{"formula": "HfGeO4", "sg": "I41/a", "case": "neutral O vacancy, 24-atom cell", "xc": "DFT (PBEsol)", "max. displacement of host atoms [Å]": 0.349}
{"formula": "LaSr (11-20) surface", "sg": "P-6m2, hexagonal", "case": "film thickness 9.6 Å", "xc": "DFT (PBEsol)", "surface energy [J m⁻²]": 0.6}
{"formula": "CdBrI", "sg": "P3m1, trigonal", "case": "nanosheet, layer count 4", "xc": "PBE+D3", "remark": "doubtful", "ionisation energy [eV]": 6.5}
{"formula": "FeRh", "case": "(110) film, about 10 Å thick, with Al for the outermost Fe", "xc": "DFT (PBEsol)", "magnetization M [μ_B/atom]": 1.3}
{"formula": "Al3Ag2NaO6", "sg": "C2/m, monoclinic", "xc": "r²SCAN+D4", "volume per atom [A^3/atom]": 10}
{"formula": "RuNiSi4", "sg": "P4/mmm", "case": "neutral Ni vacancy, 24-atom cell", "xc": "SCAN", "density of states within about 0.4 eV of the Fermi energy [states/eV per atom]": 0.368}
{"formula": "MoTaCN", "sg": "P-6m2, hexagonal", "case": "B atom occupying a C lattice site, dopant: B, 25%", "xc": "r2SCAN meta-GGA", "a [Å]": 2.950, "unit-cell parameter c [Å]": 11.55, "⟨d⟩ from the doped site to its 6 NNs [Å]": 2.283, "volume change per atom [%]": 1.191}
{"formula": "ZrSnS4", "case": "(110) film, about 8 Å thick ({100} on the underlying cubic axes)", "xc": "HSE06@PBE", "ionisation energy [eV]": 6.8}
{"formula": "MoW2Nb3 (11-20) surface", "sg": "P3m1, trigonal", "case": "film thickness 9.1 Å", "xc": "DFT-LDA", "theoretical electronic band gap [eV]": 0.0}
{"formula": "fcc iridium (001) surface", "sg": "Fm-3m, cubic", "case": "film thickness 21.1 Å", "xc": "revPBE", "surface energy [J m⁻²]": 2.6}
{"formula": "ordered Mo0.5W0.5S0.5Se1.5", "sg": "P3m1, trigonal", "xc": "PBE+D3(BJ)", "theoretical largest energy gap near the Fermi level [eV]": 0.729, "theoretical E_gap (HOMO-LUMO) [eV]": 0.729}
{"formula": "rutile tungsten dioxide (100) surface", "case": "film thickness 5.0 Å", "xc": "revPBE", "work function φ [eV]": 5.9, "experiment": "WO2 (P21/c): work function = 4.95 eV"}
{"formula": "PtTiSe2Te2", "sg": "Pm, monoclinic", "xc": "r²SCAN+D3(BJ)", "density of states within about 0.2 eV of the Fermi energy [states/eV per atom]": 0.136}
{"formula": "SnSSe", "sg": "P3m1, trigonal", "case": "P atom occupying a S lattice site (site 2 of 3), 1 out of 12", "xc": "HSE06+D3(BJ)", "remark": "doubtful", "net μ_spin per cell [μB]": 1, "largest local magnetic moment (spin contribution) [μB]": 0.245}
{"formula": "Nb2C", "sg": "P-3m1", "case": "(11-20) surface, 7.8 Å film", "xc": "DFT (PBE)", "mean nearest-neighbor separation [Å]": 2.122, "film thickness (nucleus to nucleus) [Å]": 6.101, "closest atom–atom distance [Å]": 2.085}
{"formula": "B2 RuSc", "xc": "DFT (PBEsol)", "remark": "doubtful: it includes the strain energy of another functional's geometry", "formation energy [eV per atom]": -0.5, "experiment": "formation enthalpy = -89 kJ/mol (give or take 0.023, by direct synthesis calorimetry)"}
{"formula": "lithium selenogallate (LiGaSe2)", "sg": "R3m, rhombohedral", "case": "(11-20) facet, film thickness 6.1 Å", "xc": "optB88-vdW", "CBM depth below vacuum [eV]": 4.4}
{"formula": "InScYN3", "sg": "P3m1, trigonal", "case": "Hf atom occupying an Y lattice site, 1 out of 4", "xc": "DFT (PBE)", "a [Å]": 3.328, "unit-cell parameter c [Å]": 8.027, "⟨d⟩ from the doped site to its 6 NNs [Å]": 2.276, "volume change per atom [%]": -1.826}
{"formula": "ordered Mg0.2Zn0.6Cd0.2O", "sg": "Cm, monoclinic", "xc": "DFT (PBEsol)", "effective mass of electrons [m_e]": 0.15}
{"formula": "Nb", "sg": "Im-3m", "case": "Zr substituting for Nb, 1 in 32", "xc": "PET-OMAD-S (machine-learned potential)", "ΔE_sub [eV]": 0.3}
{"formula": "InAl2AsBi2", "sg": "Cm", "case": "(010) surface, 8.9 Å film", "xc": "DFT (PBE)", "surface energy [J m⁻²]": 0.3}
{"formula": "TiPdSi2", "sg": "Pmn21", "case": "(100) surface, 7.8 Å film", "xc": "DFT-LDA", "work function φ [eV]": 4.7}
{"formula": "B3 aluminum arsenide", "xc": "DFT (PBEsol)", "a [Å]": 5.682, "density ρ [g/cm^3]": 3.691, "mean nearest-neighbor separation [Å]": 2.460, "mean bond length at the Al site for 4-fold coordination [Å]": 2.460, "experiment": "a = 5.66 Å (298 K), density = 3.76 g/cm³ (cubic, 300 K)"}
{"formula": "zirconium tribromide (ZrBr3)", "sg": "P6_3/mcm, hexagonal", "case": "I atom occupying a Br lattice site, dopant: I, 16.7%", "xc": "PBE+D3(BJ)", "remark": "doubtful", "density of states within about 0.4 eV of the Fermi energy [states/eV per atom]": 0.329}
{"formula": "ordered LaGa0.5Al0.5O3", "sg": "I4/m, tetragonal", "xc": "DFT-LDA", "theoretical electronic band gap [eV]": 3.5}
{"formula": "6H-zinc(II) sulfide (10-10) surface", "sg": "P6_3mc, hexagonal", "case": "film thickness 4.3 Å", "xc": "DFT (PBEsol)", "CBM depth below vacuum [eV]": 4.1, "experiment": "ZnS (zincblende, F-43m): electron affinity = 3.9 eV"}
{"formula": "γ′-Co3Ti", "xc": "DFT-LDA", "density of states within about 0.4 eV of the Fermi energy [states/eV per atom]": 1.399, "degree of spin polarisation around EF [%]": -5.45, "largest local magnetic moment (spin contribution) [μB]": 0.110}
{"formula": "Nb2TaCN2", "sg": "P3m1, trigonal", "xc": "r2SCAN meta-GGA", "a [Å]": 2.983, "unit-cell parameter c [Å]": 8.603}
{"formula": "zinc blende gallium antimonide", "sg": "F-43m, cubic", "case": "Sn atom occupying a Ga lattice site, 1 out of 16", "xc": "DFT (PBEsol)", "a [Å]": 6.163, "⟨d⟩ from the doped site to its 4 NNs [Å]": 2.827, "volume change per atom [%]": 2.395}
{"formula": "ordered Zr0.5Ti0.5Si0.5Ge0.5 (010) surface", "sg": "P2_1/m, monoclinic", "case": "film thickness 5.6 Å", "xc": "PET-MAD-S 1.6 (machine-learned potential)", "surface energy [J m⁻²]": 1.8}
{"formula": "Cd3HgSe2Te2", "sg": "P3m1", "case": "neutral Cd vacancy (site 3 of 3), 32-atom cell, from the pure elements", "xc": "PET-OMat-S+D3(BJ) (machine-learned potential)", "ΔEf [eV]": 2.3}
{"formula": "Cd3SeTe2 (11-20) surface", "sg": "P3m1, trigonal", "case": "film thickness 6.9 Å", "xc": "DFT (PBE)", "surface energy [J m⁻²]": 0.2}